Task: estimate the DFT-r2SCAN result for LiPdIn$_{4}$ (Pmma).
Answer: volume per atom 22.4 Å³ per atom

Task: estimate the DFT-r2SCAN result for YAg$_{3}$Al$_{2}$ (P6/mmm).
Answer: volume per atom 19.2 Å³ per atom

Q: What does r2SCAN+rVV10 give for HCl (hydrogen chloride) (P6$_{3}$/m)?
A: The volume per atom is 18.9 Å³ per atom.
As measured, HCl (Cmc21) has a volume of 19.77 Å³/atom (diffraction).

Task: estimate the r2SCAN+rVV10 result for NpCl4 (I41/amd).
Answer: volume per atom 25.6 Å³ per atom
As measured, it has a volume of 25.38 Å³/atom (diffraction).

Q: What does r2SCAN+rVV10 give for AgZn$_{2}$InTe$_{4}$ (I$\bar{4}$)?
A: The volume per atom is 30.6 Å³ per atom.

Q: What does DFT-r2SCAN give for LiLu$_{2}$Al (P4/mmm)?
A: The volume per atom is 22.4 Å³ per atom.

Q: What does DFT-r2SCAN give for NaPrNi$_{2}$O$_{6}$ (R32)?
A: The volume per atom is 10.2 Å³ per atom.

Task: estimate the DFT-r2SCAN result for K$_{2}$(NO$_{3}$)I (R32).
Answer: volume per atom 25.6 Å³ per atom

Task: estimate the DFT-r2SCAN result for benitoite (BaTiSi$_{3}$O$_{9}$).
Answer: volume per atom 13.4 Å³ per atom
Experimentally, BaTiSi3O9 (P-6c2) has a volume of 13.31 Å³/atom (diffraction).

Task: estimate the r2SCAN+rVV10 result for ScMgH4 (P4/mmm).
Answer: volume per atom 8.8 Å³ per atom

Task: estimate the r2SCAN+rVV10 result for PbNbSe2 (P-6m2).
Answer: volume per atom 24.2 Å³ per atom

Task: estimate the r2SCAN+rVV10 result for Na2VO2N (C2/c).
Answer: volume per atom 13.1 Å³ per atom